Computed values

r2SCAN meta-GGA gives TaZr3Hf2C3N3 (space group P2/m, monoclinic) a cell volume per atom of 12.0 Å^3/atom. r2SCAN+rVV10 gives KNaBi2Se4 (potassium sodium bismuth selenide) (space group P2/m, monoclinic) a cell volume per atom of 28.4 Å^3/atom. r2SCAN+rVV10 predicts that ordered Na3Sb0.5P0.5 (space group I41/amd, tetragonal) has a cell volume per atom of 23.0 Å^3/atom. r2SCAN+rVV10 predicts that Pt7Te (space group I4/mmm) has a cell volume per atom of 17.3 Å^3/atom. r2SCAN meta-GGA predicts that TiV2O7 (titanium vanadium oxide) (space group C2, monoclinic) has a cell volume per atom of 13.3 Å^3/atom. r2SCAN meta-GGA predicts that CsScF4 (cesium scandium fluoride) (space group Pmmn, orthorhombic) has a cell volume per atom of 17.8 Å^3/atom. r2SCAN meta-GGA predicts that Mo13C10 (space group Pmm2) (no spin) has a cell volume per atom of 11.1 Å^3/atom. r2SCAN meta-GGA predicts that Ta5Cr2C5 (space group I4/mmm) (no spin) has a cell volume per atom of 11.3 Å^3/atom. r2SCAN meta-GGA predicts that the Fe-Pd compound Fe3Pd8 (space group C2/m, monoclinic) has a cell volume per atom of 14.4 Å^3/atom. r2SCAN meta-GGA gives Na3Ru4O12 (sodium ruthenium oxide) (space group R-3, rhombohedral) a cell volume per atom of 13.7 Å^3/atom. r2SCAN meta-GGA predicts that CaMoO3 (calcium molybdenum oxide) (space group Pnma, orthorhombic) has a cell volume per atom of 11.8 Å^3/atom. As measured, it has a volume of 11.84 Å³/atom (diffraction). r2SCAN meta-GGA predicts that the Ti-Mn-Os compound TiMnOs2 (space group Fm-3m, cubic) has a cell volume per atom of 14.1 Å^3/atom. r2SCAN meta-GGA gives Al2CaSiN4 (space group P3121, trigonal) a cell volume per atom of 11.1 Å^3/atom. r2SCAN meta-GGA gives AgScS2 (silver scandium sulfide) (space group P3m1, trigonal) a cell volume per atom of 20.9 Å^3/atom. r2SCAN+rVV10 predicts that CaSnSe2 (calcium tin selenide) (space group P4/mmm, tetragonal) has a cell volume per atom of 26.4 Å^3/atom. r2SCAN meta-GGA predicts that Pd3Se (space group Cmcm) has a cell volume per atom of 16.7 Å^3/atom.